DFT results

formula, space group, case, functional, remark, result, expt.
indium gallium nitride (In2Ga3N5), R3m, -, DFT-LDA, doubtful: the gap is so narrow that the bands may be inverted, conduction-band effective mass 0.05 m_e, -
magnesium oxide (MgO), -, "under biaxial strain of +3% in the (001) plane, other dimensions fixed", r2SCAN meta-GGA, -, conduction-band effective mass 0.35 m_e, -
cadmium zinc telluride (CdZnTe2), P3m1, -, PET-MAD-S 1.6 (machine-learned potential), without LO-TO splitting, highest phonon wavenumber at q = 0 (without LO–TO splitting) 175 cm^-1, -
Rh-Ir-Ni-Al compound RhIrNiAl, R3m, -, GGA-PBE, -, volume per atom 14 Å³ per atom, -
BaAl2HfO6, Imm2, -, GGA-PBEsol, -, conduction-band effective mass 1.50 m_e, -
GaAlSb2, P3m1, -, GGA-PBE, without LO-TO splitting, highest phonon wavenumber at q = 0 (without LO–TO splitting) 306 cm^-1, -
Co-Fe compound CoFe, Pm-3m, +3% uniaxial deformation along [111], RPBE, -, density of electronic states g(E) within roughly 0.2 eV on either side of the Fermi level 0.638 states/eV per atom; near-E_F spin polarization -55.06 %; largest atomic spin magnetic moment 2.899 μB, "unstrained CoFe (Pm-3m): ordered moment = 2.9 μB (for Fe, ordered alloy, neutron diffraction and magnetometer)"
rock-salt LuBi, -, -0.8% uniaxial deformation along [111], WC, -, volume per atom 29 Å³ per atom, -
gallium cadmium tin oxide (Ga2Cd3SnO8), Cm, -, r2SCAN meta-GGA, -, volume per atom 13 Å³ per atom, -
B4N3As, P-6m2, -, PBE+D3(BJ), -, volume per atom 11 Å³ per atom, -
niobium phosphide (NbP), I41md, -, AM05, -, shear modulus (VRH average) 113.8 GPa; aggregate Young's modulus Y (VRH) 288.3 GPa; elastic constant C11 349.5 GPa; elastic constant C12 168.8 GPa; elastic constant C13 137.2 GPa; elastic constant C33 280.8 GPa, "C11 = 350 GPa (tetragonal non-centrosymmetric, single crystal, 77 K, ultrasound pulse-echo), C33 = 270 GPa (tetragonal non-centrosymmetric, single crystal, 77 K, ultrasound pulse-echo)"
titanium tantalum vanadium silicide (Ti2TaVSi4), Pmm2, -, r2SCAN meta-GGA, -, density of electronic states g(E) within roughly 0.2 eV on either side of the Fermi level 0.475 states/eV per atom, -
bismuth nickel gallium oxide (Bi2Ni2Ga2O9), Pbam, -, PBE+U, -, volume per atom 13 Å³ per atom, -
lithium indium telluride (LiInTe2), P3m1, "biaxial ε_∥ = +2.25%, (0001) plane", PW91, -, volume per atom 35 Å³ per atom, -
Mn-Cu-Ni compound Mn2Cu3Ni3, P4mm, -, GGA-PBEsol, -, magnetization M 1.1 Bohr magnetons per atom, -
thallium iodide (TlI), -, 2D slab, PBEsol+SOC, -, theoretical band gap E_g 2.4 eV, -
sodium aluminum niobium oxide (NaAlNb2O6), P4/mmm, at 10 GPa, GGA-PBE, -, a-axis length 3.926 angstrom; lattice parameter c 7.874 angstrom; ρ 4.540 g/cm3; nearest-neighbor distance averaged over all atoms 2.121 angstrom; mean bond length between the Al site and its 12 nearest neighbours 2.795 angstrom, -
Cu, -, "biaxial ε_∥ = +1%, (001) plane", GGA-PBE, doubtful: the differences between the cells may be largely numerical noise or rounding, density of electronic states g(E) within roughly 0.2 eV on either side of the Fermi level 0.306 states/eV per atom, -
GeSiO4, P-6m2, -, GGA-PBEsol, -, conduction-band effective mass 0.51 m_e, -
Cd4SSe2Te, P3m1, "biaxial ε_∥ = -0.5%, (0001) plane", r2SCAN meta-GGA, -, volume per atom 29 Å³ per atom, -
Zn6S2Se3Te, P3m1, -, MACE-MPA-0 (machine-learned potential), without LO-TO splitting, highest phonon wavenumber at q = 0 (without LO–TO splitting) 293 cm^-1, -
titanium tin selenide (TiSnSe4), -, 2D slab, HSE06 hybrid DFT, -, theoretical band gap E_g 0.0 eV, -
titanium tin sulfide (TiSnS4), P3m1, at 1 GPa, PBE+D3(BJ), doubtful: the gap is so narrow that the bands may be inverted, conduction-band effective mass 0.71 m_e, -
Li2Al, Cmcm, -, PW91, -, density of electronic states g(E) within roughly 0.2 eV on either side of the Fermi level 0.261 states/eV per atom, -